| crystal | symmetry | system | method | remark | result | observed |
|---|---|---|---|---|---|---|
| Sr2CaAu2 | #127 | tantalum incorporated on the calcium sublattice (TaCa), 1 in every 6 substituted | r2SCAN meta-GGA | - | substitution energy 3.46 eV | - |
| TaSi3C4 | #156 | nitrogen incorporated on the carbon sublattice (NC) (site 3 of 4), 1 in every 16 substituted | r2SCAN meta-GGA | doubtful: the average over energy may be far from the value at the Fermi level itself, and can even change the other way | DOS within ~0.4 eV of E_F 0.271 states/eV per atom | - |
| BaMgAuGa2 | Imm2 | (100) surface, 6.7 Å film | r2SCAN meta-GGA | - | E_vac − E_F 3.14 eV | - |
| Ba3Au4Cu2 | C2/m | (110) surface, 8.5 Å film | SOGGA | doubtful: it includes the strain energy of another functional's geometry | specific surface energy 0.77 J m-2 | - |
| PdCu5Zn6 | #12 | indium incorporated on the zinc sublattice (InZn) (next to 6 Cu, 2 Pd and 4 Zn), 1 in every 18 substituted | DFT-LDA | - | DOS within ~0.4 eV of E_F 0.249 states/eV per atom | - |
| wolframite-type ZnMoO4 | - | - | HSE06 hybrid DFT | - | lattice constant a 4.704 Å; unit-cell edge length b 5.772 Å; lattice parameter c 4.868 Å | a = 4.699, b = 5.749, c = 4.904 Å (powder X-ray diffraction, on the paper's own axes) |
| Ta2NbIn2Se6 | #5 | lead incorporated on the tantalum sublattice (PbTa), 1 in every 6 substituted | r2SCAN meta-GGA | doubtful: the cells may differ in a second way, such as a distortion that only some of them made, so their differences needn't come from the stated change | substitution energy 3.26 eV | - |
| zinc blende BePo | #216 | - | DFT (PBEsol) | - | atomic volume 24.6 Å³/atom | - |
| SrMg2Ir2 | #139 | (100) slab, 6.5 Å thick | N12 | - | specific surface energy 1.34 J m-2 | - |
| MgCdZn3O5 | Cm | neutral Cd-on-Zn antisite (site 3 of 3), 30-atom cell | HSE06 hybrid DFT | - | computed largest spacing between adjacent energy levels near the Fermi level 2.256 eV; computed occupied-unoccupied gap 2.256 eV | - |
| Au9In3Bi2Sb | #146 | - | WC | - | DOS within ~0.4 eV of E_F 0.336 states/eV per atom | - |
| Cu3Au-type PtCu3 | - | rhodium incorporated on the platinum sublattice (RhPt), 1 in every 8 substituted | HSE06 hybrid DFT | - | DOS within ~0.4 eV of E_F 0.328 states/eV per atom | - |
| ScRhPtSn | I-4m2 | (100) surface, 4.2 Å film | HSE06 hybrid DFT | - | E_vac − E_F 3.55 eV | - |
| Y2Sc4InGaC2 | #139 | - | HSE06 hybrid DFT | doubtful: differences from other cells or methods may come from unequal k-meshes, smearings or other settings | bulk modulus B 98 GPa | - |
| MoIr3 | #194 | indium incorporated on the molybdenum sublattice (InMo), 1 in every 6 substituted | DFT (PBEsol) | - | DOS within ~0.4 eV of E_F 0.513 states/eV per atom | - |
| Rh3Zn2Sb | #164 | (11-20) slab, 8.7 Å thick | r²SCAN+SOC | doubtful: it includes the strain energy of another functional's geometry | specific surface energy 1.27 J m-2 | - |